Computed values

Crystal, Symmetry, Method, Remark, Theoretical electronic band gap [eV], experimental value
Ag2HgS3SnTe, No. 8, GW (G0W0@HSE06), -, 0.92, -
BaPuF6, Fm-3m, r²SCAN, -, 1.26, -
FeI2F2, Cmmm, r2SCAN+U+rVV10, -, 0.00, -
RbLiHgF4, P21/m, HSE, -, 4.51, -
Tl2AgIn3F12 (thallium silver indium fluoride), No. 166, HSE, -, 4.94, -
GdBi, Fm-3m, HSE, -, 0.00, -
Li2ReCl6 (lithium rhenium chloride), No. 58, HSE, -, 3.02, -
EuCuAs (europium copper arsenide), No. 194, HSE, -, 0.00, "band gap 0 eV (hexagonal BeZrSi-type, metallic, no gap)"
KCuPaS4 (potassium copper protactinium sulfide), No. 11, HSE, -, 0.00, -
Ti2CuSi4, Cmcm, r²SCAN, -, 0.00, -
Na2Sc2ZrS6 (sodium scandium zirconium sulfide), No. 12, HSE, -, 2.40, -
intermetallic NdFe4Al8, No. 139, r²SCAN, 4f levels left out, 0.00, -
BaHf4S8 (barium hafnium sulfide), No. 166, HSE, -, 0.00, -
SrSmAlO4 (strontium samarium aluminum oxide), No. 107, HSE, 4f levels left out, 4.93, -
CsHg2F7, Cmmm, HSE, -, 0.00, -
RbHoSnI6 (rubidium holmium tin iodide), No. 149, HSE, 4f levels left out, 3.55, -
intermetallic HfAgZn, No. 129, r²SCAN, -, 0.00, -
K2Ac2US6 (potassium actinium uranium sulfide), No. 12, HSE, -, 2.77, -
Au2LaO16S4, No. 12, HSE, -, 2.04, -
Na2CaCeTe4 (sodium calcium cerium telluride), No. 10, HSE, -, 1.18, -
hafnon (hafnium orthosilicate), -, HSE, -, 7.24, HfSiO4 (amorphous): band gap 6.0 eV
Ac3Os2O10 (actinium osmium oxide), No. 12, HSE, -, 1.00, -
LiBaNpTe3 (lithium barium neptunium telluride), No. 63, HSE, -, 1.40, -
I2NbS2, No. 12, HSE, -, 2.16, -